* monoclinic Mo2Mg7O10 [#12]: r2SCAN+U largest atomic magnetic moment 1.65 μ_B, spontaneous magnetization 0.00 T, energy of the lowest non-ferromagnetic order relative to the ferromagnetic state -368 meV per magnetic atom
* triclinic IrO7N2 [#1]: r2SCAN+rVV10 largest atomic magnetic moment 0.41 μ_B, spontaneous magnetization 0.04 T
* monoclinic WFeSr2O6: r²SCAN largest atomic magnetic moment 3.65 μ_B, spontaneous magnetization 0.38 T, magnitude of the spin polarisation of the Fermi-level density of states 100 %, energy of the lowest non-ferromagnetic order relative to the ferromagnetic state 42 meV per magnetic atom [experimental value: ordered moment 3.86 μB (for Fe, 10 K, neutron powder diffraction)]
* monoclinic Pd2CuF6 [#14]: r²SCAN largest atomic magnetic moment 0.74 μ_B, spontaneous magnetization 0.00 T, energy of the lowest non-ferromagnetic order relative to the ferromagnetic state -30 meV per magnetic atom